First-principles data

compound  space group  system  theory  remark  result  observed
monoclinic Sc3Se2S2  C2/m, #12  -  MACE-MPA-0 (machine-learned potential)  -  volume per atom 21.3 Å3/atom  -
PdMnTe4  -  film, in (010) orientation,, ~8 Å slab cut parallel to {11-20} of the hexagonal parent structure, with Cd occupying the outermost Mn sites  r2SCAN  -  workfunction 4.50 eV  -
hexagonal SnCu3  P6_3/mmc, #194  As at the Cu position (AsCu), 1-in-18 replacement  PBEsol  -  average DOS within approximately ±0.4 eV of the Fermi level 0.279 states/eV per atom  -
SnO2  Pnma  -  evGW0@PBEsol  -  calculated electronic band gap 2.50 eV  SnO2 (P42/mnm): band gap 3.6 eV (300 K, optical)
orthorhombic Rh3Ir5  Cmmm, #65  neutral Ir vacancy (VIr) (site 3 of 3), 32-site supercell  HSE06  -  average DOS within approximately ±0.4 eV of the Fermi level 0.801 states/eV per atom  -
Au3Cu7  C2/m  -  PBEsol  -  calculated electronic band gap 0.00 eV  -
CsCl-type RhIn  Pm-3m  Sn substituting for Rh, 1 in 16  r2SCAN  -  length of lattice vector a 3.233 Å; average of the 8 shortest interatomic distances from the doping site 2.921 Å; volumetric strain based on volume per atom 2.696 %  -
ZrNbV4  F-43m  -  LAK  -  average DOS within approximately ±0.4 eV of the Fermi level 1.644 states/eV per atom  -
Ni6CoHf2  -  film, in (001) orientation,, film thickness ~12 Å, plane indexed on the ordered lattice, Ru replacing the outermost Ni atoms  r2SCAN  -  workfunction 5.10 eV  -
tetragonal AgAuZr4  P4/mmm, #123  -  PET-MAD-S 1.6 (machine-learned potential)  -  formation energy -0.28 eV/atom  -
chalcopyrite-type zinc tin antimonide  -  Y at the Sn position (YSn), x_Y = 25%  HSE06  -  calculated largest energy gap near the Fermi level 0.399 eV; calculated HOMO-LUMO gap 0.000 eV  undoped ZnSnSb2 (chalcopyrite, I-42d): band gap 0.4 eV (298 K)
monoclinic RhTiCoSe4(010)  Cm, #8  thickness t = 3.5 Å  MACE-MPA-0 (machine-learned potential)  -  surface formation energy 0.31 J m⁻²  -
cubic FeSeS  P2_13, #198  -  PBEsol  -  volume per atom 13.9 Å3/atom  -
orthorhombic Zn4Ni3Pt  Pmmm, #47  neutral Ni vacancy (VNi) (next to 2 Ni, 2 Pt and 8 Zn), 32 atoms per supercell, pure elements as reference  MACE-MPA-0 (machine-learned potential)  -  formation enthalpy 0.86 eV  -
triclinic Bi2Mg2Sr  P-1, #2  -  r2SCAN  -  length of lattice vector a 4.688 Å; lattice constant b 4.689 Å; lattice constant c 7.608 Å  -
hexagonal indium mononitride  -  Se at the In position (SeIn), 1-in-24 replacement  r2SCAN  -  length of lattice vector a 3.562 Å; lattice constant c 5.688 Å; average of the 4 shortest interatomic distances from the doping site 2.100 Å; volumetric strain based on volume per atom 0.235 %  -
orthorhombic Sn2CdPbSe4  Pmmm, #47  -  PET-OMat-S (machine-learned potential)  -  volume per atom 27.3 Å3/atom  -
rhombohedral Sn2In2AuSb(11-20)  R-3m, #166  thickness t = 10.8 Å  PBEsol  -  surface formation energy 0.38 J m⁻²  -
MgRh2NiC  P4/mmm  Co substituting for Rh, 1 in 12  r2SCAN  -  substitution energy E_sub 0.88 eV  -
monoclinic PtCoFe4  P2/m, #10  -  SevenNet-l3i5 (machine-learned potential)  -  volume per atom 12.3 Å3/atom  -
tetragonal PbMnSc  P4/nmm, #129  -  HSE06  -  calculated electronic band gap 0.00 eV  -
cubic ZnRhIrSi(110)  F-43m, #216  thickness t = 4.2 Å  HSEsol  -  calculated electronic band gap 0.00 eV  -
hexagonal BiSnRb  P6_3mc, #186  Ga at the Sn position (GaSn), 1-in-8 replacement  PBEsol  doubtful  substitution energy E_sub 0.54 eV  -
orthorhombic diiridium trisulfide(010)  Pbcn, #60  thickness t = 9.0 Å  N12-SX  -  ionization potential 5.59 eV  -